Computed values

- Hf3Ti5In2 in C2: DFT (LDA) (remark: doubtful: it includes the strain energy of another functional's geometry) heat of formation -0.1 eV/atom
- MnSe in I-4m2: DD-r2SCANH calculated energy band gap 3.3 eV; vs expt.: MnSe (NaCl type, Fm-3m): band gap = 2.5 eV
- SrCaZr2O6 in Imm2: DFT (LDA) heat of formation -3.7 eV/atom
- BaIn2Te4 in P4/nbm: DFT (PBEsol) hole conductivity effective mass (directional harmonic mean) 0.271 m_0, isotropic shear modulus μ (Hill approximation) 12.96 GPa, VRH Young's modulus 32.68 GPa, elastic stiffness coefficient c11 36.55 GPa, elastic stiffness coefficient c12 14.01 GPa
- NaBiHf2O6 in Imm2: hybrid DFT (HSE06) calculated minimum vertical band gap 4.600 eV
- Ga3AlSb4 in Amm2: hybrid DFT (HSE06) highest zone-center phonon frequency of the computed cell 327.2 1/cm
- Ti4ZrV3Ge4 in I-42m: DFT (r2SCAN) heat of formation -0.6 eV/atom
- C2FNO in P-1: r2SCAN+D3(BJ)-ATM (remark: doubtful) electron effective mass m* 4.21 m_0
- Pb4SnTe5 in I4/mmm: DFT (PBEsol) V/N 33 Å^3/atom
- TaNiGe in P63mc: DFT (PBEsol) (remark: without LO-TO splitting) highest optical phonon frequency at Γ 273 1/cm
- HgO2 in Pa-3: WC mean density of states in a window of roughly ±0.4 eV centred on EF 0.313 states/eV per atom
- Al5P2Sb3 in R3m: DFT (r2SCAN) calculated energy band gap 0.8 eV
- Ba3As2P4N8O6 in P-1: SCAN (remark: doubtful: it includes the strain energy of another functional's geometry) heat of formation -1.6 eV/atom
- CaZn7O8 in P3m1: PBEsol+D3(BJ) calculated minimum vertical band gap 1.226 eV
- Lu2CN2O2 in P-3m1: DFT (r2SCAN) heat of formation -2.4 eV/atom
- SrGeF6 in Fm-3m: DFT (PBEsol) incompressibility 54 GPa
- Pb2Mg2SeSTe2 in Pm: N12 heat of formation -0.6 eV/atom
- CaRhN in P42/mmc: HISS elastic stiffness coefficient c33 90.63 GPa, elastic stiffness coefficient c44 39.68 GPa, Poisson's ratio (Hill) 0.284, speed of sound (longitudinal, polycrystalline) 5.957 km s⁻¹, speed of sound (shear waves, polycrystal) 3.270 km s⁻¹, elastic-constant Debye temperature TD 428.8 K
- Si5GeP8 in R-3m: r2SCAN+rVV10 heat of formation 0.0 eV/atom
- CdS in R3m: r2SCAN+D3(BJ)-ATM V/N 25 Å^3/atom; vs expt.: CdS (F-43m): volume = 24.81 Å³/atom (diffraction)
- Nb4C2SiSn in P-6m2, cell parameters taken from Hf4C2SiSn: DFT (r2SCAN) ab-plane electron-phonon resistivity at 300 K 32.32 μΩ-cm, phonon-limited resistivity along the c axis at 300 K 120.0 μΩ-cm, electron-phonon coupling constant λ 0.799, mean free path le of conduction electrons at 300 K 3.612 nm
- Sr2Al3Sn in R-3m: DFT (PBEsol) mean density of states in a window of roughly ±0.2 eV centred on EF 0.445 states/eV per atom, isotropic shear modulus μ (Hill approximation) 35.40 GPa, VRH Young's modulus 85.99 GPa, elastic stiffness coefficient c11 102.1 GPa, elastic stiffness coefficient c12 25.63 GPa, elastic stiffness coefficient c13 30.68 GPa
- K3Au2Br in P4/mmm: DFT (PBEsol) (remark: doubtful: the gap is so narrow that the bands may be inverted) hole conductivity effective mass (directional harmonic mean) 0.217 m_0
- ZnGa2GeN4 in I-42m: DFT (r2SCAN) lattice parameter a 4.524 Å, length of lattice vector c 8.867 Å, crystal density 6.102 g/cm³, average distance from each atom to its closest neighbor 1.906 Å
- AgMnO2 in P2/c: DFT (r2SCAN) net spin moment 0.1 μB per atom
- Sr2CaO2ClBr in I4mm: DFT (r2SCAN) (remark: without LO-TO splitting) highest optical phonon frequency at Γ 546 1/cm
- W2N in P63/mmc, (10-10) in-plane biaxial strain of +4.5%: hybrid DFT (HSE06) V/N 13 Å^3/atom
- Au3Cu in Pm-3m, (110) in-plane biaxial strain of +2%: DFT (r2SCAN) V/N 16 Å^3/atom; vs expt.: unstrained Au3Cu (Pm-3m): volume = 17.07 Å³/atom (diffraction)
- Be3Zn2SeTe4 in R3m, uniaxial strain ∥ [11-20]: -2.25%, transverse dimensions constant: DFT (r2SCAN) lowest optical phonon frequency at Γ (imaginary shown as negative) 38.46 1/cm
- B5P2As2Sb in R3m: DFT (PBEsol) εs 10
- BiInSb2S6 in Cm, under 2 GPa: rVV10 calculated energy band gap 0.7 eV
- Ca3LaFe4C4 in I4mm: HSEsol mean density of states in a window of roughly ±0.4 eV centred on EF 0.352 states/eV per atom, mixing energy relative to CaFeC and LaFeC in the P4/nmm structure 7.294 meV atom⁻¹